Simulation summary

We ran AM05 on the Ag_Cu defect (site 3 of 3) in intermetallic AuCuSn₂ (space group P3m1, no. 156) (site fraction 1/9) and found that its DOS within ~0.4 eV of EF is 0.326 states/eV per atom. We ran LDA on the Niᵢ⁰ defect in Ni₂PAs (space group P3m1, no. 156) (36-atom simulation cell, with respect to the elemental phases) (remark: doubtful: it includes the strain energy of another functional's geometry) and found that its E_form is 0.24 eV. When Pt is calculated with rev-vdW-DF2, the volume is 15.5 Å^3/atom. Measurements on it find a volume of 15.08 Å³/atom (diffraction). We ran WC on an atomically thin sheet of molybdenum telluride (MoTe₂) and found that its ionization energy is 4.94 eV. We ran PBE+D3(BJ) on an atomically thin sheet of Sb₂Se₂Te (space group R-3m, no. 166) (2 monolayers) and found that its computed band gap is 0.42 eV. We ran revPBE on intermetallic Fe₂CoCu (space group Pmmm, no. 47) and found that its DOS within ~0.2 eV of EF is 0.882 states/eV per atom, its mean Fermi velocity ⟨vF⟩ is 2.997 10⁵ m/s, its degree of spin polarisation around EF is -61.24 % and its maximum local spin moment is 2.613 μ_B. We ran PET-OMat-S (machine-learned potential) on titanium nickel silicide (TiNiSi₂) (space group Pmmn, no. 59) and found that its isotropic shear modulus μ (Hill approximation) is 61.21 GPa and its VRH Young's modulus is 160.1 GPa. We ran rSCAN on the (101) surface of lanthanum cobalt arsenide (LaCo₂As₂) (space group I4/mmm, no. 139) (3.8 Å thick film) and found that its DOS within ~0.2 eV of EF is 0.891 states/eV per atom, its degree of spin polarisation around EF is -38.37 % and its maximum local spin moment is 1.183 μ_B. We ran PBEsol on a neutral Al vacancy in Y3Al2InN6 (space group P31m) (36-atom cell) and found that its mean outward relaxation of the nearest neighbours around the defect is 0.381 Å and its largest atomic shift in the host crystal is 0.538 Å. When the V_W⁰ defect (next to 3 S and 3 Se) in W₂Mo₃S₃Se₇ (space group Cm, no. 8) (calculated in a cell of 30 atoms) is calculated with r²SCAN+D3(BJ), the mean outward relaxation of the nearest neighbours around the defect is 0.055 Å and the largest atomic shift in the host crystal is 0.484 Å. When the (11-20) surface of MnFeTe2 (space group P-3m1) (8.3 Å film) is calculated with PBE, the mean nearest-neighbour distance is 2.630 Å, the separation of the film's two opposite outermost atomic planes is 6.659 Å and the separation of the closest pair of atoms is 2.601 Å. We ran PBEsol on the (0001) surface of Y2O3 (space group R-3c) (5.0 Å film) and found that its computed lowest direct band-gap energy E_dir is 2.538 eV. As measured, bulk Y2O3 (cubic, Ia-3) has a band gap of 5.6 eV. We ran PBEsol on a (11-20)-oriented BeZn₂SSe₂ surface (space group P3m1, no. 156) (5.7 Å thick film) and found that its computed band gap is 1.98 eV. When strontium iron palladium germanide (SrFePdGe₂) (space group I-4m2, no. 119) is calculated with PBEsol, the ΔHf is -0.50 eV/atom. When a (11-20)-oriented Mg₂Zn₂S₃Se surface (space group P3m1, no. 156) (7.9 Å thick film) is calculated with PBEsol, the surface energy is 0.50 J/m². We ran r2SCAN on the (100) surface of zirconium tantalum iridium silicide (ZrTaIr₂Si₂) (space group Pmn2₁, no. 31) (7.8 Å thick film) and found that its work function is 4.57 eV. When cesium strontium fluoride (CsSrF₃) (space group Pm-3m, no. 221) is calculated with PBE, the unit cell dimension a is 4.829 Å, the density is 4.093 g/cc, the mean nearest-neighbour distance is 2.614 Å and the avg. distance from Sr to its 6 NNs is 2.414 Å. Experimentally, it has a = 4.75 Å. When HgMgS2 (space group P3m1) is calculated with PBEsol, the average electron effective mass is 0.11 m_e. When In₆P₂As₃Sb (space group Cm, no. 8) is calculated with PBE, the vt (polycrystal) is 2.199 km s⁻¹ and the ΘD (elastic) is 236.0 K. When a (001)-oriented FeSi-type PtGa surface (9.9 Å thick film) is calculated with LDA, the work function is 4.93 eV. When the (010) surface of niobium vanadium arsenide (NbVAs₄) (space group Cm, no. 8) (6.7 Å thick film) is calculated with PET-OMat-S (machine-learned potential), the surface energy is 1.36 J/m². We ran PET-MAD-S 1.6 (machine-learned potential) on SnGe (space group F-43m) and found that its volume is 29.1 Å^3/atom. When the (100) surface of PdSeS (space group Pca21) (8.5 Å film) is calculated with PBE (remark: doubtful: the gap is so narrow that the bands may be crossed or inverted), the computed lowest direct band-gap energy E_dir is 0.121 eV. Measurements on bulk PdSeS (alloy, Pbca) find a band gap of 0.65 eV. When hafnium zirconium oxide (HfZr₄O₁₀) (space group I4/m, no. 87) is calculated with PBE0@PBE, the computed lowest direct band-gap energy E_dir is 6.422 eV. We ran WC on a (11-20)-oriented intermetallic AgInSn surface (space group P3m1, no. 156) (8.7 Å thick film) and found that its computed band gap is 0.00 eV. When intermetallic MgYLu (space group C2, no. 5) is calculated with r²SCAN+rVV10, the DOS within ~0.4 eV of EF is 1.207 states/eV per atom. When the V_O⁰ defect (next to 2 Ge and 1 Sn) in SnGeO₄ (space group Cmmm, no. 65) (24-atom simulation cell, with respect to the elemental phases) is calculated with RPBE (remark: doubtful: it includes the strain energy of another functional's geometry), the E_form is 2.83 eV. When the In_Sn defect in tin lead germanide (SnPbGe₂) (space group Pmm2, no. 25) (25% In doping) is calculated with PBEsol, the DOS within ~0.4 eV of EF is 0.240 states/eV per atom. We ran PBEsol on niobium carbide (NbC) (space group I4/mmm, no. 139) (at a (001) biaxial strain of +1.6%) and found that its DOS within ~0.4 eV of EF is 0.377 states/eV per atom. When a (110)-oriented rock-salt NaBr surface (10.5 Å thick film) is calculated with AM05, the electron affinity χ is 1.82 eV. As measured, NaBr (Fm-3m) has an electron affinity of 0.4 eV (experimental parameter quoted from the review by Poole et al.). When NaCl-type SnSe is calculated with PBE, the volume is 27.8 Å^3/atom. Measurements on it find a volume of 27.27 Å³/atom (diffraction). When indium gallium phosphide (In₃GaP₄) (space group P1, no. 1) is calculated with HSE06, the computed max. energy gap near EF is 1.594 eV and the computed energy separation between the highest filled and lowest empty states is 1.594 eV. As measured, In0.75Ga0.25P (P63mc) has a band gap of 1.6 eV (nanostructure, 10 K, photoluminescence assigned to band-to-band emission).